{"compound": "purple plague (AuAl₂)", "method": "DFT-PBEsol", "dimensionless electron–phonon coupling λ_el-ph": 0.326, "300 K electron mean free path [nm]": 18.79}
{"compound": "CsK₃F₄", "space_group": "Pm3̄m, no. 221", "method": "PBE+D3(BJ)", "average electron effective mass [m0]": 0.53}
{"compound": "antifluorite beryllium carbide", "system": "+1.6% (001) biaxial strain, out-of-plane dimension fixed", "method": "HSE06@PBE", "theoretical E_gap [eV]": 1.66}
{"compound": "rock-salt calcium telluride", "system": "2 GPa", "method": "hybrid DFT (HSE06)", "theoretical E_gap [eV]": 2.10, "lab value": "CaTe (Fm-3m) at ambient pressure: optical gap = 4.1 eV"}